Dion–Jacobson KCa2Nb3O10 (P21/m): calculated and measured properties

Band gap
- calculated, DFT-HSE06: 3.45 eV
- calculated, DFT-r2SCAN: 2.47 eV
- measured: 3.5 eV (optical gap, at an unstated temperature)

Volume
- calculated, DFT-HSE06: 13.84 Å³/atom
- calculated, DFT-r2SCAN: 13.79 Å³/atom
- measured: 13.85 Å³/atom (diffraction)